Simulation summary

hybrid DFT (HSE06) run on monoclinic Cd₃PCl₃ in Pm, substitutional Li on the Cd site (LiCd) (site 2 of 3), substituted fraction x = 1/12 (remark: doubtful: the run may have ended in a false, metastable or unconverged electronic or spin state) finished: theoretical maximum bandgap in the neighbourhood of the Fermi energy = 1.655 eV, M_tot per cell = 0.000 Bohr magnetons, maximum spin magnetic moment on a single atom = 0.000 Bohr magnetons; vs experimental value: undoped Cd3PCl3 (phase not stated): optical gap 2.7 eV (UV-visible absorption)
r²SCAN+SOC run on tetragonal K₄Mg₄As₂BiSb in I4mm finished: formation energy per atom = -0.74 eV per atom
DFT (r2SCAN) run on hexagonal PdPtSn in P6̄2m, substitutional Zn on the Sn site (ZnSn) (next to 6 Pd and 3 Pt), substituted fraction x = 1/9 finished: density of states within about 0.4 eV of the Fermi energy = 0.317 states/eV per atom
HSE06+D3(BJ) run on SbTe in P-3m1 finished: theoretical electronic gap between occupied and empty levels = 0.034 eV
DFT-PBEsol run on tetragonal Ir₃Co₄Pt in P4mm, substitutional Zn on the Ir site (ZnIr) (site 2 of 3), 16.7% Zn doping finished: unit cell dimension a = 2.635 Å, c-axis lattice parameter = 14.24 Å, avg. dopant–NN distance (12 neighbors) = 2.653 Å, relative change in mean atomic volume = -0.474 %
hybrid DFT (HSE06) run on tetragonal ordered Sc₀.₇₅In₀.₁₂₅Al₀.₁₂₅N in P4̄2m, neutral Sc monovacancy (VSc) (site 3 of 3), 32-atom supercell, referenced to the pure elements (remark: doubtful: it includes the strain energy of another functional's geometry) finished: formation energy = 11.71 eV
HISS run on MoO3-II in P21/m, Pt substituting for Mo, 25% Pt finished: theoretical maximum bandgap in the neighbourhood of the Fermi energy = 1.397 eV, theoretical electronic gap between occupied and empty levels = 1.397 eV, M_tot per cell = 2 Bohr magnetons, maximum spin magnetic moment on a single atom = 1.212 Bohr magnetons; vs experimental value: undoped MoO3 (Pnma): optical gap 3.05 eV
HSEsol run on orthorhombic Au₄ZnGe in Fddd, (010) face, d_slab = 8.9 Å finished: theoretical bandgap energy = 0.00 eV
hybrid DFT (HSE06) run on ordered Mg₀.₂₅Zn₀.₇₅Te, (112̄0)-cut slab, ~11 Å thick finished: EA = 2.92 eV
hybrid DFT (HSE06) run on tetragonal PtSe in P4₂/m, neutral Pt monovacancy (VPt) (site 1 of 3), platinum-rich, 32 atoms/cell (remark: doubtful: it includes the strain energy of another functional's geometry) finished: formation energy = 2.85 eV
rVV10 run on monoclinic HgSbTeI in Cm, (010) face, d_slab = 4.2 Å finished: ionization potential = 5.20 eV
DFT-PBEsol run on RhPd5Au3 in Imm2 finished: net magnetization = 0.12 μB/atom
hybrid DFT (HSE06) run on Sc5CuS8 in F-43m, neutral S vacancy (next to 4 Sc), 28-atom cell, from the pure elements (remark: doubtful: it includes the strain energy of another functional's geometry) finished: formation energy = 4.59 eV
hybrid DFT (HSE06) run on rhombohedral Au₄In₂Sb in R3̄m, (112̄0) face, d_slab = 9.0 Å finished: WF = 4.16 eV
hybrid DFT (HSE06) run on Pb2SSe in P4mm, N substituting for S, 1 in 8 finished: theoretical maximum bandgap in the neighbourhood of the Fermi energy = 0.566 eV, theoretical electronic gap between occupied and empty levels = 0.000 eV; vs experimental value: undoped PbS0.5Se0.5 (alloy, Fm-3m): band gap 0.33 eV (300 K)
r²SCAN+rVV10 run on rhombohedral SrSc₂FeO₆ in R3̄ finished: density of states within about 0.4 eV of the Fermi energy = 0.276 states/eV per atom, spin polarisation near the Fermi level = 99.63 %, maximum spin magnetic moment on a single atom = 3.411 Bohr magnetons
DFT-PBEsol run on orthorhombic VW₃N₄ in Imm2 finished: formation energy per atom = -0.61 eV per atom
r²SCAN+rVV10 run on chalcopyrite CuAlSe₂ finished: theoretical maximum bandgap in the neighbourhood of the Fermi energy = 1.465 eV, theoretical electronic gap between occupied and empty levels = 1.465 eV; vs experimental value: band gap 2.7 eV (chalcopyrite, 298 K)
HSE12s+SOC run on fluorite-type PtSn2 in Fm-3m, (110) surface, 4.6 Å film finished: theoretical bandgap energy = 0.00 eV
MS-PBEl run on cubic V₆IrAl in Pm3̄ finished: density of states within about 0.4 eV of the Fermi energy = 0.891 states/eV per atom
hybrid DFT (HSE06) run on triclinic ordered GaP₀.₅Sb₀.₅ in P1, neutral interstitial H atom (Hᵢ), 32-atom simulation cell finished: theoretical maximum bandgap in the neighbourhood of the Fermi energy = 0.904 eV, theoretical electronic gap between occupied and empty levels = 0.000 eV
optPBE-vdW run on orthorhombic ordered GaP₀.₂₅As₀.₂₅Sb₀.₅ in Amm2, neutral Ga monovacancy (VGa) (next to 1 As, 1 P and 2 Sb), 32-atom supercell, referenced to the pure elements (remark: doubtful: it includes the strain energy of another functional's geometry) finished: formation energy = 1.72 eV
DFT (r2SCAN) run on orthorhombic CuGaSiO₄ in I2₁2₁2₁, substitutional Sb on the Si site (SbSi), substituted fraction x = 1/4 (remark: doubtful: a label or description may not fit the structure that was computed) finished: avg. dopant–NN distance (4 neighbors) = 2.115 Å
OFR2 run on trigonal Ti₈Al₂CN₅ in P3̄m1, substitutional Ga on the Al site (GaAl), 25% Ga doping finished: density of states within about 0.4 eV of the Fermi energy = 0.349 states/eV per atom
MACE-MPA-0 (machine-learned potential) run on monoclinic Cs₂PdSb₂ in C2/c, substitutional Au on the Pd site (AuPd), substituted fraction x = 1/6 finished: energy of substitution = 0.33 eV
DFT (r2SCAN) run on tetragonal ordered Hf₀.₅Ti₀.₅Ni₄ in P4/m finished: density of states within about 0.4 eV of the Fermi energy = 1.151 states/eV per atom, Hill-averaged shear modulus GH = 64.08 GPa, Young's modulus E in the Hill approximation = 173.9 GPa, E_mix (ref. TiNi₄ and HfNi₄, both I4/m) = 4.748 meV per atom, νH = 0.357, longitudinal sound velocity vl (polycrystalline) = 5.422 km/s
DFT-PBEsol run on Nb2CuZn3 in P63/mmc finished: elastic stiffness constant C33 = 273.0 GPa, elastic stiffness constant C44 = 84.79 GPa, νH = 0.280, longitudinal sound velocity vl (polycrystalline) = 5.647 km/s, transverse elastic wave velocity in the polycrystal = 3.121 km/s, Debye temperature (elastic) = 427.9 K
vdW-DF-cx run on orthorhombic Ba₂PN₃ in Cmcm, (110) face, d_slab = 5.5 Å finished: EA = 2.17 eV
DFT (LDA) run on MnIr2Ni6 in P-1, (010) surface, 8.5 Å film (remark: not the ground state) finished: net magnetization = 0.51 μB/atom
vdW-DF-C09 run on La3Ir, (100) film, about 11 Å thick finished: density of states within about 0.2 eV of the Fermi energy = 1.264 states/eV per atom
hybrid DFT (HSE06) run on TaPd9Sb2 in P4/mmm, Zn substituting for Pd (site 1 of 4), 5.56% Zn finished: density of states within about 0.4 eV of the Fermi energy = 0.376 states/eV per atom
hybrid DFT (HSE06) run on trigonal PbB₂O₃F₂ in P31m, neutral interstitial Cu atom (Cuᵢ), 24-atom simulation cell finished: theoretical maximum bandgap in the neighbourhood of the Fermi energy = 3.598 eV, theoretical electronic gap between occupied and empty levels = 0.421 eV, M_tot per cell = 1 Bohr magnetons, maximum spin magnetic moment on a single atom = 0.335 Bohr magnetons